Calculated properties

[GGA-PBEsol] Zr6Ge2N (P-31m), (11-20)-plane biaxial strain: +2%: volume per atom = 20.2 Å^3/atom
[GGA-PBEsol] MgHfNi4 (F-43m), -1.2% biaxial strain in the (001) plane: volume per atom = 12.7 Å^3/atom
[r2SCAN meta-GGA] Ti2CrZn (P4/mmm): volume per atom = 14.6 Å^3/atom
[HSE06+D3(BJ)] C14H8N2 (P21), under an applied pressure of 3 GPa (remark: doubtful: the cell isn't fully relaxed): volume per atom = 8.8 Å^3/atom; vs experiment: C14H8N2 (P21) at ambient pressure: volume 10.79 Å³/atom (173 K, diffraction)
[r2SCAN meta-GGA] Nb-Ru-Co compound NbRuCo4 (F-43m) (remark: doubtful): volume per atom = 12.3 Å^3/atom
[GGA-PBEsol] Ga2Al4N3As3 (P3m1): volume per atom = 16.2 Å^3/atom
[GGA-PBEsol] rhombohedral LaCrO3, (10-10)-plane biaxial strain: +1.5%: volume per atom = 11.4 Å^3/atom; vs experiment: unstrained LaCrO3 (R-3c): volume 11.79 Å³/atom (diffraction)
[GGA-PBEsol] magnesium nickel gallium oxide Mg2NiGaO6 (R3), (0001)-plane biaxial strain: +1%: volume per atom = 9.7 Å^3/atom
[optB88-vdW] Pb2SnSSe2 (Imm2): volume per atom = 28.1 Å^3/atom
[MACE-MPA-0+D3(BJ) (machine-learned potential)] C4Cl4S3 (P-1), -1.5% biaxial strain in the (001) plane (remark: doubtful: it relaxed to a cell whose proportions differ from the given one's by over 8%): volume per atom = 22.1 Å^3/atom; vs experiment: unstrained C4Cl4S3 (P-1): volume 21.18 Å³/atom (180 K, diffraction)
[PET-OMat-S (machine-learned potential)] WPd2Ag (P4/mmm), at 16 GPa: volume per atom = 14.9 Å^3/atom
[r2SCAN meta-GGA] sodium tantalum fluoride Na3TaF8 (C2/c), under an applied pressure of 8 GPa: volume per atom = 10.8 Å^3/atom; vs experiment: Na3TaF8 (C2/c) at ambient pressure: volume 12.42 Å³/atom (diffraction)
[rev-vdW-DF2] As4Te5 (P21/m), under an applied pressure of 1 GPa: volume per atom = 30.5 Å^3/atom
[GGA-PBEsol] indium gallium aluminum antimonide InGaAlSb3 (I4mm): volume per atom = 26.6 Å^3/atom
[mBEEF] rubidium gold copper telluride Rb2AuCuTe2 (C2/m): volume per atom = 40.3 Å^3/atom
[MACE-MPA-0 (machine-learned potential)] Zr4HfSiN2 (P-6m2), (0001)-plane biaxial strain: +2.4%: volume per atom = 17.3 Å^3/atom
[r2SCAN meta-GGA] AsAl3N3Sb (Cm): volume per atom = 19.2 Å^3/atom
[r2SCAN+rVV10] Ge8H24N6NiO4 (P-1): volume per atom = 11.9 Å^3/atom
[r2SCAN-L] NaLaZr2O6 (R3): volume per atom = 13.6 Å^3/atom
[GGA-PBEsol] iron cobalt ruthenium germanide FeCoRuGe (P3m1), ordered P3m1 structure with 67% unlike-atom pairs: volume per atom = 12.2 Å^3/atom
[r2SCAN meta-GGA] zirconium telluride Zr2Te (Cmcm), (010)-plane biaxial strain: -1.5%: volume per atom = 22.0 Å^3/atom
[r2SCAN meta-GGA] In3AlN3P (P3m1): volume per atom = 16.4 Å^3/atom
[MS-B86bl] MgScAl6 (P4/mmm), +0.5% biaxial strain in the (001) plane: volume per atom = 17.8 Å^3/atom
[r2SCAN meta-GGA] barium strontium scandium oxide Ba2SrScO6 (Fm-3m), under an applied pressure of 4 GPa: volume per atom = 16.2 Å^3/atom
[HSE06 hybrid DFT] Zr2SiC (P63/mmc): volume per atom = 16.0 Å^3/atom
[r2SCAN meta-GGA] Ag2CO3 (P21/m), under uniaxial strain of -1.5% in the [100] direction: volume per atom = 12.4 Å^3/atom; vs experiment: unstrained Ag2CO3 (P21/m): volume 12.57 Å³/atom (diffraction)
[GGA-PBEsol] lead zinc selenide Pb5ZnSe6 (C2/m), under uniaxial strain of +1% in the [001] direction: volume per atom = 26.9 Å^3/atom
[PET-OMat-S (machine-learned potential)] ZrMo2Si3C6 (P3m1): volume per atom = 12.2 Å^3/atom
[r2SCAN meta-GGA] CoNiGe2Si2 (R3m), +3% biaxial strain in the (0001) plane: volume per atom = 14.3 Å^3/atom
[r2SCAN meta-GGA] NaAu3HfTe4 (P-43m): volume per atom = 31.0 Å^3/atom
[GGA-PBEsol] lithium sulfide LiS8 (Cm), under an applied pressure of 3 GPa: volume per atom = 18.7 Å^3/atom
[LAK] CuBC4N4 (P-43m): volume per atom = 15.9 Å^3/atom